DFT results

With BEEF-vdW, we obtain for rock-salt europium telluride a cell volume per atom of 36.9 A^3/atom. Measurements on EuTe (Fm-3m) find a volume of 35.68 Å³/atom (diffraction). Calculations on C16 Zr2Ni with r2SCAN+rVV10 yield a cell volume per atom of 18.1 A^3/atom. Experimentally, it has a volume of 18.32 Å³/atom (diffraction). Calculations on trirutile zinc tantalate with r2SCAN0 yield a cell volume per atom of 11.3 A^3/atom. Experiment gives ZnTa2O6 (Pbcn) a volume of 11.32 Å³/atom (diffraction). With r2SCAN, we obtain for ErPdBi (F-43m) a cell volume per atom of 24.3 A^3/atom.